formula & symmetry & case & method & remark & result & experiment \\
\hline
cubic HfO$_2$ & - & - & GGA-PBE & doubtful: it includes the strain energy of another functional's geometry & ΔE (vs. Pca21 phase) 56.51 meV per atom & - \\
In$_5$BN$_6$ & No. 8 & - & PET-OMAD-S (machine-learned potential) & - & frequency of the lowest Γ-point optical mode (negative values denote imaginary frequencies) -453.4 cm-1 & - \\
β-In$_2$Se$_3$ & - & at the lattice parameters of Sb$_2$Se$_3$ & PBE+D3(BJ) & doubtful & density of states N(E) averaged over approximately E$_F$ ± 0.2 eV 0.079 states/eV per atom & - \\
K2BrI & P4/mmm & - & GGA-PBE & - & G$_{Hill}$ 5.13 GPa; Young's modulus (Voigt–Reuss–Hill average) 13.69 GPa; elastic stiffness coefficient c$_{11}$ 35.23 GPa; elastic stiffness coefficient c$_{12}$ 2.84 GPa; elastic stiffness coefficient c$_{13}$ 3.32 GPa & - \\
Hf$_2$Sn$_2$S$_7$Se & No. 8 & - & r²SCAN & - & CBM effective mass 0.27 m_0 & - \\
PtGe$_2$ & No. 58 & - & rSCAN & doubtful: it includes the strain energy of another functional's geometry & heat of formation -0.31 eV atom⁻¹ & - \\
Hf3Ta3BC5 & Cm & -0.8% biaxial strain in the (001) plane & GGA-PBE & - & density of states N(E) averaged over approximately E$_F$ ± 0.4 eV 0.263 states/eV per atom & - \\
Au$_3$Cu & No. 221 & ε = +2% along [001], all other strain components zero & r²SCAN & - & average band velocity magnitude at E$_F$ 9.094 10⁵ m/s; E(ε) − E(0) 3.315 meV per atom; stress along the uniaxial loading direction (positive for tension) 3.467 GPa & - \\
MnP-type NiSi & No. 62 & biaxially strained by -0.8% in the (001) plane & GGA-PBEsol & - & lattice parameter along the a axis 5.076 Å; b-axis lattice constant 3.325 Å; c 5.556 Å; crystal density 6.146 g/cc; mean nearest-neighbor separation 2.259 Å; distance from silicon to the closest atom in its first coordination shell 2.259 Å & NiSi (Pnma): a = 5.15, b = 3.35, c = 5.6 Å (powder, X-ray diffraction, on the paper's own axes); unstrained NiSi (B31 (MnP type), Pnma): density 5.86 g/cm³ \\
Pb2TiVS6 & Pmm2 & - & LDA & - & computed band gap 0.00 eV & - \\
KLaRu$_2$O$_6$ & No. 38 & biaxially strained by +4.5% in the (001) plane & rev-vdW-DF2 & - & computed band gap 0.00 eV & - \\
CsVRe$_2$O$_8$ & No. 164 & - & r²SCAN & - & total magnetic moment per atom 0.33 μB per atom & - \\
ordered In$_{0.5}$Ga$_{0.5}$N & No. 123 & under 20 GPa & GGA-PBE & doubtful & density of states N(E) averaged over approximately E$_F$ ± 0.2 eV 0.065 states/eV per atom & - \\
1T-TiTe2 & P-3m1 & - & GGA-PBEsol & - & density of states N(E) averaged over approximately E$_F$ ± 0.2 eV 0.479 states/eV per atom; average band velocity magnitude at E$_F$ 4.593 10⁵ m/s & - \\
α-Cr & - & - & GGA-PBEsol & - & compression modulus 285 GPa & bulk modulus 160 GPa (298 K) \\
TiNiCu2Al8 & P422 & +2.4% biaxial strain in the (110) plane & EAM (force field) & - & E(ε) − E(0) 2.651 meV per atom; mean in-plane stress (negative in compression) 1.094 GPa & - \\
LaY3O6 & Cm & +0.8% uniaxial strain along [001] & GGA-PBEsol & - & computed band gap 3.99 eV & - \\
KTaO3 & Pm-3m & - & GGA-PBE & - & heat of formation -2.66 eV atom⁻¹ & formation enthalpy -1408 kJ/mol (perovskite, powder, calorimetry) \\
Sn$_3$ZrPtS$_7$ & No. 107 & - & MACE-MPA-0 (machine-learned potential) & - & mean atomic volume 24.8 Å3/atom & - \\
SnTiS$_2$Se$_2$ & No. 156 & biaxially strained by -0.5% in the (0001) plane & rVV10 & - & out-of-plane strain normal to (0001) 0.402 % & - \\
layered perovskite Sr$_2$MoO$_4$ & No. 139 & biaxially strained by +1.6% in the (100) plane & GGA-PBEsol & - & c 13.01 Å; crystal density 5.645 g/cc; mean nearest-neighbor separation 2.135 Å; distance from oxygen to the closest atom in its first coordination shell 1.924 Å; distance from O to its farthest first-shell neighbor 2.116 Å; out-of-plane strain normal to (100) -0.706 % & unstrained Sr2MoO4 (I4/mmm): a = 3.918, c = 12.854 Å (powder X-ray diffraction) \\
MgLa2O4 & I4/mmm & +2.4% uniaxial strain along [110] & LDA & - & computed minimum direct band gap 2.407 eV & - \\
C54-TiSi$_2$ & - & uniaxially strained by +3% along [001] & GGA-PBE & - & distance from Si to its farthest first-shell neighbor 2.795 Å; mean ε$_{trans}$ -0.421 % & - \\
ZrTi7Si8 & Pmmm & - & r²SCAN & - & density of states N(E) averaged over approximately E$_F$ ± 0.4 eV 0.542 states/eV per atom & - \\